1. Ti₃RhSe₆ (R-3): r²SCAN average volume per atom 20 Å3/atom
2. GaPd₄Ni₂Si₅ (Pmc2₁), neutral Ga vacancy (V_Ga), Ga-rich: r²SCAN ΔE_f 1.5 eV
3. Y3ScO6 (R-3), (21-34) surface: r²SCAN (remark: on (21−34), next to O and Y) r2SCAN activation energy for H₂ dissociation from the gas phase 0.11 eV, H₂ dissociation barrier relative to the adsorbed molecule at the r2SCAN level 0.25 eV, r2SCAN saddle-point energy for H₂ dissociation 0.11 eV, E_ads(dissociated H₂, adjacent fragments, r2SCAN) -0.51 eV
4. BaSr5Fe2Ga2O12 (Amm2): r2SCAN+U average volume per atom 14 Å3/atom
5. MgTe2 (Pbca): r2SCAN+rVV10 average volume per atom 30 Å3/atom [expt.: MgTe2 (Pa-3): volume = 28.89 Å³/atom (diffraction)]
6. Ga₁₈InLa₅Ca₆O₆S₃₆ (P1): HSE06 theoretical electronic band gap E_g with SOC included 2.54 eV, signed distance to the hull of all other phases (positive above) 19 meV/atom
7. CsZr18Se4S12 (Cmm2), interstitial He: r²SCAN binding energy of an extra helium atom to the host lattice -0.02 eV, lattice volume expansion due to a single helium interstitial 0.8 Å3, He-induced change in net cell magnetic moment (one atom added) 0.00 μ_B
8. Ba4Cu2OSe2F4 (P-4m2): HSE06 theoretical smallest direct gap 2.09 eV
9. GaSi₂As (R3m): r2SCAN+rVV10 average volume per atom 21 Å3/atom
10. RbAs₃O₆ (P-1): HSEsol theoretical smallest direct gap 5.07 eV, theoretical electronic band gap E_g with SOC included 5.03 eV, volumetric mass density 3.87 g/cc, signed distance to the hull of all other phases (positive above) 25 meV/atom
11. IrMgO₄ (P2₁/c): r²SCAN bulk modulus K 167 GPa
12. In₃₁GdO₄₈ (P1): r²SCAN modulus of rigidity (G) 61 GPa, E 161 GPa